{"compound": "Ba2VIrO6", "space_group": "No. 225", "method": "PBE+U", "maximum atom-resolved spin moment [Bohr magnetons]": 0.000}
{"compound": "Rb3MgFe2F9", "space_group": "No. 194", "method": "PBE+U", "maximum atom-resolved spin moment [Bohr magnetons]": 3.780}
{"compound": "lithium hexafluoromanganate(IV) (Li2MnF6)", "space_group": "No. 164", "method": "DFT-PBE", "maximum atom-resolved spin moment [Bohr magnetons]": 2.858}
{"compound": "Ni", "space_group": "Fm-3m", "system": "spins alternating (001) planes", "method": "optB88-vdW", "maximum atom-resolved spin moment [Bohr magnetons]": 0.000, "expt.": "Ni (Fm-3m): ordered moment 0.6 μB (for Ni, reduced to saturation at 0 K)"}
{"compound": "chromium germanium telluride (CrGeTe3)", "system": "freestanding sheet, -2.4% equibiaxial in-plane strain", "method": "DFT (LDA)", "remark": "doubtful: the k-mesh, or the interpolation on it, may be too coarse", "maximum atom-resolved spin moment [Bohr magnetons]": 3.148}
{"compound": "CrVO3", "space_group": "No. 161", "method": "vdW-DF-cx", "maximum atom-resolved spin moment [Bohr magnetons]": 2.219}
{"compound": "RbK2Mn2F7", "space_group": "I4/mmm", "system": "+1% biaxial strain in the (001) plane", "method": "PBE0", "remark": "not the ground state", "maximum atom-resolved spin moment [Bohr magnetons]": 4.239}
{"compound": "KBa2V2O7", "space_group": "No. 107", "method": "PBE+U", "maximum atom-resolved spin moment [Bohr magnetons]": 0.680}
{"compound": "Ba6Cr2W3O18", "space_group": "R-3m", "method": "PBE+U", "maximum atom-resolved spin moment [Bohr magnetons]": 2.890}
{"compound": "MnTlNiO4", "space_group": "No. 74", "method": "PBE+U", "maximum atom-resolved spin moment [Bohr magnetons]": 3.890}
{"compound": "NiCl2", "system": "sheet, -1.2% biaxial strain in its plane", "method": "DFT-PBE", "maximum atom-resolved spin moment [Bohr magnetons]": 1.455, "total energy per atom referenced to zero strain [meV/atom]": 2.207, "avg. in-plane σ_2D (tension > 0) [N/m]": -0.876}
{"compound": "FeBF5", "space_group": "No. 85", "method": "DFT-r2SCAN", "maximum atom-resolved spin moment [Bohr magnetons]": 3.700}
{"compound": "chromium sulfide bromide (CrSBr)", "space_group": "No. 59", "method": "LDA (VWN)", "maximum atom-resolved spin moment [Bohr magnetons]": 2.777, "expt.": "ordered moment 3.09 μB (orthorhombic FeOCl-type, for Cr, 1.8 K, neutron powder diffraction)"}
{"compound": "nickel phosphorus triselenide (NiPSe3)", "space_group": "No. 146", "system": "(0001) biaxial strain, ε = +1.5%", "method": "DFT (LDA)", "maximum atom-resolved spin moment [Bohr magnetons]": 0.900}
{"compound": "Na2AgMnO3", "space_group": "No. 136", "method": "PBE+U", "maximum atom-resolved spin moment [Bohr magnetons]": 3.750}
{"compound": "Sr3IrCr2O9", "space_group": "No. 15", "method": "DFT-r2SCAN", "maximum atom-resolved spin moment [Bohr magnetons]": 2.580}